Calculated properties

ZrSSe, two-dimensional crystal, biaxial strain ε∥ = +2% by DFT-PBEsol (remark: doubtful) → electron affinity (EA) 5.18 eV
Co2Pt3PdNi2 (Pmm2), -3% biaxial strain in the (100) plane, other dimensions held by optB88-vdW → near-Fermi-level density of states (DOS, window half-width ≈ 0.2 eV) 1.403 states/eV per atom, degree of spin polarisation around EF -62.50 %, max. atomic spin moment ms 1.802 μ_B
VOCl, two-dimensional crystal, biaxial strain ε∥ = +1% by hybrid DFT (HSE06) (remark: doubtful: this k-mesh is coarse for a metal) → valence band maximum below the vacuum level 7.24 eV
Sn3Si7 (I-4m2), -0.75% uniaxial strain along [001] by DFT (r2SCAN) → mean ε_trans 0.217 %
fluorite-type SiO2 (Fm-3m) by DFT-PBE → mean atomic volume 8.0 Å³/atom; vs measured: SiO2 (P3121): volume 12.58 Å³/atom (diffraction)
Mn (Im-3m) by MS2 → near-Fermi-level density of states (DOS, window half-width ≈ 0.2 eV) 1.525 states/eV per atom, average band velocity magnitude at EF 4.285 10⁵ m/s, max. atomic spin moment ms 0.000 μ_B; vs measured: Mn (α): ordered moment 1.9 μB (for Mn, site I)
monoclinic In₂GaAlN₄ (Pm, monoclinic) by DFT (r2SCAN) → conduction-band effective mass 0.14 m_0
orthorhombic ZrTiGe₂ (Amm2, orthorhombic), ε_biax = +1% in the (001) plane by PET-MAD-S 1.6 (machine-learned potential) → strain energy Es 2.487 meV/atom, mean in-plane normal stress in the tension-positive convention 2.244 GPa
monoclinic CdZn₄O₅ (Cm, monoclinic), ε_biax = -1.6% in the (001) plane by DFT-PBEsol (remark: doubtful: the gap is so narrow that the bands may be inverted) → directionally averaged hole effective mass (harmonic mean) 0.164 m_0
orthorhombic TaOTe (Cmmm, orthorhombic), in the unit cell of TaOSe by DFT (r2SCAN) → near-Fermi-level density of states (DOS, window half-width ≈ 0.2 eV) 0.445 states/eV per atom
hexagonal Ru₇Si₄ (P6̄m2, hexagonal) by rSCAN → ΔHf -0.19 eV per atom
LiNbO3-type MnTiO₃ by BLYP → directionally averaged hole effective mass (harmonic mean) 4.870 m_0, max. atomic spin moment ms 4.262 μ_B; vs measured: ordered moment 3.9 μB (for Mn, 2 K, neutron diffraction)
rhombohedral Al₂O₃ (R3̄, rhombohedral), ε_biax = -4.5% in the (0001) plane by GW (G₀W₀@PBE) → calculated smallest direct gap 9.214 eV; vs measured: unstrained Al2O3 (α, R-3c): band gap 8.8 eV (direct)
orthorhombic Ga₂PAs (Pmn2₁, orthorhombic) by MACE-MPA-0 (machine-learned potential) → mean atomic volume 22.2 Å³/atom
monoclinic Mg₂GeSiN₄ (Pc, monoclinic), sheared by +3% between the [100] and [010] axes by DFT (LDA) → directionally averaged hole effective mass (harmonic mean) 1.628 m_0, strain energy Es 2.375 meV/atom, tangential stress 2.288 GPa
cubic CoFe₂O₄ (Fd3̄m, cubic), ε_biax = +1.5% in the (001) plane by rigid-ion Morse (force field) → strain energy Es 2.955 meV/atom, mean in-plane normal stress in the tension-positive convention 3.003 GPa